monoclinic ordered Sn<sub>0.25</sub>Ge<sub>0.75</sub>S (space group Pm, monoclinic) by GW (G0W0@r2SCAN) => calculated lowest direct bandgap 1.94 eV, quasiparticle weight at the valence band maximum 0.77, renormalisation factor Z at the conduction-band minimum 0.79, calculated band gap in the presence of spin-orbit coupling 1.64 eV, calculated smallest same-k valence-to-conduction gap with SOC 1.93 eV; vs measured: Sn0.25Ge0.75S (Pnma): smallest direct gap = 1.43 eV (nanostructure, diffuse reflectance), band gap = 1.4 eV (nanostructure, diffuse reflectance)